{"compound": "MgNb2O6", "space_group": "Pbcn", "method": "r²SCAN", "remark": "doubtful: it includes the strain energy of another functional's geometry", "ΔEf [eV per atom]": -2.90, "expt.": "formation enthalpy -2576 kJ/mol, or -2.966 eV/atom (powder, DSC heat of reaction of MgO with Nb2O5)"}
{"compound": "CrMo2N3", "space_group": "R-3c", "method": "MACE-MPA-0 (machine-learned potential)", "ΔEf [eV per atom]": -0.39}